Hf2NbN3 (P-3m1)
functional: GGA-PBE
remark: doubtful: it includes the strain energy of another functional's geometry
formation enthalpy: -1.56 eV per atom

yavapaiite-type BaMoP2O8, +2% biaxial strain in the (001) plane, other dimensions held
functional: LDA
maximum local spin moment: 1.554 Bohr magnetons
experimental value: unstrained BaMoP2O8 (monoclinic yavapaiite-type, C2/m): ordered moment = 1.42 μB (for Mo, 1.5 K, neutron powder diffraction)

molybdenum(VI) oxide (Ama2, No. 40)
functional: SevenNet-0+D3(BJ) (machine-learned potential)
atomic volume: 15.6 Å³/atom
experimental value: MoO3 (Pnma): volume = 12.69 Å³/atom (diffraction)

barium zinc oxysulfide (Cmcm, No. 63), -2% uniaxial strain along [100]
functional: GGA-PBEsol
atomic volume: 18.8 Å³/atom
experimental value: unstrained BaZnOS (Cmcm): volume = 19.47 Å³/atom (240 K, diffraction)

GeAs2S2Te2 (Imm2, No. 44)
functional: PET-OMat-S (machine-learned potential)
minimum optical phonon frequency ω_min at the Γ point (imaginary modes negative): -191.4 cm^-1

NaMgF3 (Pnma), +3% uniaxial strain along [100]
functional: GGA-PBEsol
strain energy: 3.100 meV atom⁻¹
stress along the uniaxial loading direction (positive for tension): 3.321 GPa

InGaSe2 (P-6m2, No. 187)
functional: PBE+D3(BJ)
remark: without LO-TO splitting
maximum zone-center phonon frequency (no LO-TO splitting): 290 cm^-1

WMoN2 (Pmc21, No. 26), -2.4% biaxial strain in the (010) plane, other dimensions held
functional: PET-MAD-S 1.6 (machine-learned potential)
strain energy: 27.52 meV atom⁻¹
average in-plane normal stress (+ tensile, − compressive): -19.34 GPa

SnGe7Si2 (R3m, No. 160)
functional: PET-MAD-S 1.6 (machine-learned potential)
formation enthalpy: 0.05 eV per atom

Fe3Sn (Fm-3m, No. 225), spins ferromagnetic
functional: GGA-PBEsol
magnetic moment per atom: 1.55 μB per atom
experimental value: Fe3Sn (P63/mmc): net moment = 1.7 μB/atom (at 2 K, by SQUID magnetometry, on a single crystal)

W2TeO9 (Cmmm), at 5 GPa
functional: GGA-PBE
lattice parameter along the a axis: 7.375 Å
b: 12.64 Å
cell parameter along the c axis: 3.800 Å
crystal density: 5.992 g/cm3
mean NN distance: 1.903 Å
shortest bond length from O to its first coordination sphere: 1.900 Å

Hg7SeSTe5 (Cm, No. 8), +1.5% biaxial strain in the (001) plane
functional: Stillinger-Weber (force field)
strain energy: 3.064 meV atom⁻¹
average in-plane normal stress (+ tensile, − compressive): 1.032 GPa

Ge5Si (P3m1, No. 156), +2.25% biaxial strain in the (11-20) plane, other dimensions held
functional: MACE-MPA-0 (machine-learned potential)
remark: without LO-TO splitting
maximum zone-center phonon frequency (no LO-TO splitting): 321 cm^-1

Si2CGe (P3m1, No. 156), -1.2% uniaxial strain along [0001]
functional: GGA-PBEsol
minimum optical phonon frequency ω_min at the Γ point (imaginary modes negative): 96.00 cm^-1

body-centered cubic nickel
functional: r²SCAN
density of states within about 0.2 eV of the Fermi energy: 1.207 states/eV per atom
mean magnitude of the group velocity on the Fermi surface: 3.633 10⁵ m/s
electron spin polarization in an energy window around EF: -74.34 %
maximum local spin moment: 0.739 Bohr magnetons
experimental value: Ni (fcc, Fm-3m): ordered moment = 0.6 μB (for Ni, 0 K, neutron diffraction)

Ti3Co3GeSi2 (P-62m, No. 189), -1% uniaxial strain along [1-100]
functional: MACE-MPA-0 (machine-learned potential)
atomic volume: 13.2 Å³/atom